Simulation summary

Task: estimate the GGA-PBEsol result for orthorhombic GeSi2O6 (C222).
Answer: atomic volume 14.6 Å³ per atom

Task: estimate the rigid-ion Morse (force field) result for monoclinic GeSiO4 (P21) (under 3 GPa).
Answer: atomic volume 13.1 Å³ per atom

Task: estimate the LDA result for trigonal In2Ga2SSe3 (P3m1) (-1.5% (0001) biaxial strain).
Answer: strain energy 3.792 meV atom⁻¹ and ⟨σ∥⟩ (tension positive) -1.652 GPa

Q: What does r²SCAN give for fluorite CeO2 ([110]–[001] shear strain: +1.5%)?
A: The strain energy is 0.542 meV atom⁻¹ and the σ_shear is 0.838 GPa.

Q: What does GGA-PBE give for rhombohedral AgCo (R-3m)?
A: The DOS near EF (about ±0.2 eV) is 0.993 states/eV per atom, the average vF is 3.520 10⁵ m/s, the spin polarization near the Fermi level is -70.53 % and the largest atomic spin magnetic moment is 1.798 μB.

Q: What does GGA-PBE give for GeHf2C2Sn (Imm2) (remark: doubtful: it includes the strain energy of another functional's geometry)?
A: The heat of formation is 0.08 eV per atom.

Task: estimate the GGA-PBE result for Ge-I.
Answer: atomic volume 23.9 Å³ per atom
Measurements on it find a volume of 22.63 Å³/atom (diffraction).

Task: estimate the GW (G0W0 from PBEsol) result for trigonal GaAl2N3 (P-3m1) (+1.2% (10-10) biaxial strain).
Answer: computed lowest direct band-gap energy E_dir 5.272 eV
Experimentally, GaAl2N3 (alloy, P63mc) has a band gap of 4.87 eV (film, optical transmittance and reflectance).

Task: estimate the GGA-PBE result for rhombohedral Zr3W3Bi2 (R32).
Answer: DOS near EF (about ±0.2 eV) 0.493 states/eV per atom

Task: estimate the optB88-vdW result for trigonal Sn2Si4C5Ge (P3m1).
Answer: DOS near EF (about ±0.4 eV) 0.117 states/eV per atom

Q: What does SevenNet-l3i5 (machine-learned potential) give for RbFeBr4 (P4/mmm)?
A: The atomic volume is 33.9 Å³ per atom.

Q: What does GGA-PBE give for hexagonal VMnAlC (P-6m2)?
A: The magnetic moment per atom is 0.33 μ_B/atom.

Q: What does r²SCAN give for triclinic Sr2CrN3 (P-1) (under 6 GPa)?
A: The longest N bond length in the first coordination shell is 1.865 Å and the dilatation ΔV/V is -5.400 %.

Task: estimate the LDA result for tetragonal KInF4 (I-4m2) (in the unit cell of KGaF4).
Answer: computed lowest direct band-gap energy E_dir 3.938 eV

Q: What does PET-OMat-S (machine-learned potential) give for Ni3Fe (I4/mmm)?
A: The atomic volume is 11.0 Å³ per atom.
When Ni3Fe (Pm-3m) is measured, the volume is 11.14 Å³/atom (diffraction).

Q: What does GGA-PBE give for YScAlN3 (I4mm)?
A: The ρ is 4.675 g/cm³, the mean NN distance is 2.069 Å, the unit-cell parameter a is 3.268 Å, the unit-cell parameter c is 13.49 Å and the average distance from the Al site to its 6 nearest neighbors is 2.223 Å.

Q: What does PET-OMAD-S (machine-learned potential) give for cubic CsSnI3 (Pm-3m)?
A: The bulk modulus is 14 GPa.

Q: What does GGA-PBE give for rhombohedral HfTaCSi (R3m)?
A: The DOS near EF (about ±0.2 eV) is 0.559 states/eV per atom and the average vF is 4.443 10⁵ m/s.

Q: What does revPBE give for tetragonal Cr3Mn3Zn2C2 (P-4m2) (remark: doubtful: it includes the strain energy of another functional's geometry)?
A: The heat of formation is 0.00 eV per atom.

Q: What does r²SCAN give for tetragonal NaMnNbO4 (P4322)?
A: The magnetic moment per atom is 0.00 μ_B/atom.

Task: estimate the PBE+D3 result for CsLiZnF4 (P4/mmm) (at 2 GPa).
Answer: computed lowest direct band-gap energy E_dir 5.188 eV

Task: estimate the r²SCAN+D4 result for WZ AlAs (-1.2% [11-20] uniaxial strain).
Answer: strain energy 1.250 meV atom⁻¹ and uniaxial normal stress (compression negative) -1.484 GPa

Task: estimate the PET-MAD-S 1.6 (machine-learned potential) result for ZrTi3Si4 (Pm) (+1.2% biaxial strain in the (100) plane).
Answer: strain energy 4.054 meV atom⁻¹ and ⟨σ∥⟩ (tension positive) 3.391 GPa

Q: What does PBEsol+D3(BJ) give for cubic RbBr (Pm-3m) (+2% (001) biaxial strain)?
A: The softest optical mode frequency at q = 0 (negative if unstable) is 82.90 cm⁻¹, the average high-frequency dielectric constant is 3.065, the static refractive index n(0) averaged over directions is 1.751 and the linear birefringence (e-ray index minus o-ray index) is -0.003.
Experiment gives unstrained RbBr (Fm-3m) an electronic permittivity of 2.36 (low temperature) and a refractive index of 1.53 (wavelength 1-8 um).